Compound; Symmetry; Case; Functional; Average volume per atom [Å^3/atom]; lab value
Li₂SiO₃; C222₁; -; r²SCAN; 9.7; Li2SiO3 (Cmc21): volume = 9.84 Å³/atom (diffraction)
LaIr₃; Pm3̄m; -; GGA-PBE; 17.9; -
Mg₂In; P6̄2m; -; r²SCAN; 22.5; -
Mg₂Mo₃O₈; R3m; -; r²SCAN; 11.3; Mg2Mo3O8 (P63mc): volume = 10.93 Å³/atom (293 K, diffraction)
NaCa₅TaO₈; Immm; -; r²SCAN; 14.2; -
LuNiAs; F4̄3m; -; r²SCAN; 17.6; -
FeCoAlSi; F-43m; -; r²SCAN; 10.7; -
CaAuPb; F-43m; -; r²SCAN; 27.5; -
Pb2LaF7; C2/m; no spin; r²SCAN; 16.4; -
KSiBO4; P63; -; r²SCAN; 11.7; -
CsTh3As4; R-3m; -; r²SCAN; 31.5; -
sulvanite-type Cu₃NbSe₄; -; -; r²SCAN+rVV10; 22.1; -
EuCu₂Te₂; P3̄m1; -; r²SCAN+rVV10; 24.3; -
ordered Rb₀.₅K₀.₅AlSi; Pmma; -; r²SCAN; 26.1; -
MgTiO2; P63/mmc; -; r²SCAN; 9.3; -
LiSn₂N₃; Cmc2₁; -; r²SCAN; 14.1; -
Tl₂Sr₃Pb₂F₁₂; C2/m; -; r²SCAN; 18.6; -
SrMgF4; Cmc21; -; r²SCAN; 13.2; SrMgF4 (P21): volume = 13.31 Å³/atom (298 K, diffraction)
ThS₂; Fm3̄m; -; r²SCAN+rVV10; 24.6; ThS2 (Pnma): volume = 22.25 Å³/atom (diffraction)
Ba2Pd2Zn; C2/c; -; r²SCAN; 26.4; -
Cs2Mg2(SO4)3; P3; -; r²SCAN; 16.6; -
LuCuGa₃; P4/nmm; -; r²SCAN; 17.2; -
CuScS2; P2/m; -; r²SCAN+rVV10; 17.9; CuScS2 (P3m1): volume = 18.40 Å³/atom (diffraction)
Re₂B; I4/mcm; -; GGA-PBE; 11.7; -